Calculated properties

L12 Pt3Sn (Pm-3m) / DFT (r2SCAN) / V/N: 16.4 Å³/atom; vs experiment: volume 16.00 Å³/atom (diffraction)
Ge3C (C2/m) / DFT (r2SCAN) / smallest first-neighbour distance of germanium: 2.032 angstrom / maximum distance from Ge to its first-shell neighbors: 2.138 angstrom
Li₃GdBr₆ (lithium gadolinium bromide) (#15) / PBE+U / E<sub>form</sub>: -2.00 eV/atom
Sn5Si7 (P3m1), +1.6% biaxial strain in the (10-10) plane, other dimensions held / DFT (PBE) / mean distance to the closest neighbouring atom: 2.528 angstrom / smallest first-neighbour distance of tin: 2.610 angstrom / maximum distance from Sn to its first-shell neighbors: 2.915 angstrom
Cr<sub>2</sub>MnAs<sub>3</sub> (P-3m1) / SCAN / magnetic moment per atom: 1.47 μB/atom
rocksalt InN / DFT (r2SCAN) / V/N: 12.7 Å³/atom; vs experiment: InN (P63mc): volume 15.39 Å³/atom (diffraction)
cinnabar-phase HgSe (P3121) / DFT (PBEsol) / average DOS within approximately ±0.4 eV of the Fermi level: 0.387 states/eV per atom
Bi<sub>6</sub>TeSe<sub>5</sub> (P3m1), -1.5% biaxial (0001) strain at constant perpendicular cell length / DFT (LDA) / calculated bandgap energy: 0.00 eV